cubic K2SiF6 (Fm-3m), -0.8% uniaxial strain along [001] / PBE / volume 15.6 Å3/atom [lab value: unstrained K2SiF6 (Fm-3m): volume = 14.47 Å³/atom (diffraction)]
monoclinic FeAs4 (C2/c), (100)-plane biaxial strain: +4.5% / SevenNet-l3i5 (machine-learned potential) / volume 19.4 Å3/atom
rhombohedral In2CS (R3m) / PBE / volume 21.7 Å3/atom
rhombohedral Ag2TaNbO6 (R3) / MACE-MPA-0 (machine-learned potential) / volume 14.3 Å3/atom
tetragonal ReMoO6 (P4/mmm), (001)-plane biaxial strain: +1.6% / PET-OMat-S (machine-learned potential) / volume 14.2 Å3/atom
matlockite-type BaFI (P4/nmm), -1.5% uniaxial strain along [110] / PBE / volume 30.8 Å3/atom [lab value: unstrained BaFI (P4/nmm): volume = 28.74 Å³/atom (diffraction)]
tetragonal La3Ta2N3O4 (I-4m2), uniaxial strain ∥ [110]: -0.75% / PBEsol / volume 13.9 Å3/atom
tetragonal Bi2ScAlO6 (P4/mmm), under an applied pressure of 4 GPa / PBE / volume 12.0 Å3/atom